formula; symmetry; case; functional; remark; result; expt.
fluorite CaF2; -; -; revPBE+D3; -; electronic part of the relative permittivity (εel) 2.25; electronic permittivity = 2.02 (295 K, infrared reflectivity)
α-LiAlSi2O6; -; -; r²SCAN+rVV10; -; theoretical minimum direct band gap 6.55 eV; -
Ba8Sn4S15; Pca21; -; LDA; -; "cell parameter a 28.089 Å; cell parameter along the b axis 8.300 Å; lattice parameter c 24.979 Å"; -
T′-Nd2CuO4; I4/mmm; -; r²SCAN+D4, with HSE06's ε∞; -; static εr 16.0; static permittivity = 19.3 (single crystal, in the basal plane, 300 K, infrared reflectance)
PbCu2O2; C2/c; -; optB86b-vdW; -; average volume per atom 15.1 Å3/atom; volume = 15.08 Å³/atom (diffraction)
wolframite-type MnMoO4; -; -; r²SCAN+U, with HSE06's ε∞; -; static εr 16.8; MnMoO4 (C2/m): static permittivity = 8.5 (ceramic, microwave frequency)
jadarite NaLiHSiB3O8; -; -; HSE06+D3; -; "isotropic modulus of rigidity 39.0 GPa; isotropic Young's modulus 95.4 GPa; ν (polycrystalline) 0.223; elastic constant C11 127 GPa; elastic constant C12 27.5 GPa; elastic constant C13 7.4 GPa"; -
gamma-Ag2WO4; Fd-3m; -; r²SCAN+D4; -; cell parameter a 9.305 Å; a = 9.335 Å (powder X-ray diffraction)
NaCl-type TmAs; -; -; rev-vdW-DF2; -; formation energy -1.56 eV/atom; formation enthalpy = -72.8 kcal/mol (NaCl structure)
A15 Nb3Ir; -; -; HSEsol; -; magnetization M 0.00 μ_B/atom; -
beryllonite (NaBePO4); P21/c; -; r²SCAN0; -; theoretical E_gap 8.95 eV; -
HgF; I4/mmm; -; r²SCAN+rVV10; -; average volume per atom 17.8 Å3/atom; volume = 18.25 Å³/atom (diffraction)
double perovskite La2MgTiO6; -; on the r2SCAN structure; mTASK; -; theoretical minimum direct band gap 4.37 eV; -
211 MAX phase Ta2AlC; -; -; PBEsol; the same as without the splitting, since it is a metal in PBEsol; maximum phonon frequency at Γ with the non-analytical term correction 682 cm⁻¹; -
foordite SnNb2O6; -; on the r2SCAN structure; PBEsol with ACBN0's U's; -; theoretical E_gap 1.41 eV; band gap = 2.4 eV
Ca4LaO(BO3)3; Cm; -; vdW-DF-cx; -; formation energy -3.09 eV/atom; -
cubic perovskite BaZrO3; -; -; revPBE; -; cell parameter a 4.252 Å; a = 4.193 Å (cubic perovskite)
FeTe2O5Br; P21/c; -; r2SCAN; -; formation energy -1.15 eV/atom; -
face-centered cubic Ir; -; -; SCAN; -; average volume per atom 13.9 Å3/atom; volume = 14.15 Å³/atom (diffraction)
CsCl-type LaAg; Pm-3m; -; optB88-vdW; -; cell parameter a 3.808 Å; a = 3.79 Å (CsCl type)
BaMn2P2; I4/mmm; -; PBEsol; -; spin magnetic moment μS on the manganese atom 1.36 Bohr magnetons; ordered moment = 4.2 μB (ThCr2Si2-type tetragonal, powder, for Mn, neutron diffraction)
Mo2S3; P21/m; -; PBE0; -; formation energy -0.77 eV/atom; formation enthalpy = -410.2 kJ/mol (298 K)
rock-salt CaO; Fm-3m; -; HSE06; -; "elastic constant C33 220 GPa; elastic constant C44 81.0 GPa; elastic constant C66 81.0 GPa"; C44 = 80.03 GPa (single crystal, 300 K, resonant ultrasound spectroscopy)
chalcopyrite CuInSe2; I-42d; -; AM05; -; "cell parameter a 5.782 Å; lattice parameter c 11.624 Å"; a = 5.785, c = 11.56 Å (chalcopyrite, 298 K)
Cs3Cu2I5; Pnma; -; LDA; it relaxed far from the starting structure; "cell parameter a 9.787 Å; cell parameter along the b axis 11.255 Å; lattice parameter c 13.736 Å"; a = 10.174, b = 11.653, c = 14.362 Å (diffraction, on the paper's own axes)
BaCrO4; Pnma; -; vdW-DF-cx; -; "isotropic modulus of rigidity 12.6 GPa; isotropic Young's modulus 35.2 GPa; ν (polycrystalline) 0.391; elastic constant C11 91.3 GPa; elastic constant C12 47.7 GPa; elastic constant C13 37.1 GPa"; -
ScCl3; R-3; -; PET-OMATPES (a learned potential that was trained on r²SCAN), at its own relaxed structure and not DFT's; -; average volume per atom 27.6 Å3/atom; volume = 26.11 Å³/atom (293 K, diffraction)
MgTe2O5; Pbcn; -; PBE+D3; -; electronic part of the relative permittivity (εel) 4.63; -
A15 Cr3Ir; -; -; r2SCAN; -; average volume per atom 13.1 Å3/atom; volume = 12.71 Å³/atom (diffraction)
ScNi; Pm-3m; -; HSEsol; -; average volume per atom 15.2 Å3/atom; volume = 15.94 Å³/atom (diffraction)
tetragonal BiOCl; -; -; HSE06+D3; -; average volume per atom 18.0 Å3/atom; volume = 18.59 Å³/atom (diffraction)
Cu2Sb-type Mn2Sb; -; -; r2SCAN; -; formation energy -0.17 eV/atom; formation enthalpy = -7.8 kcal/mol (298 K)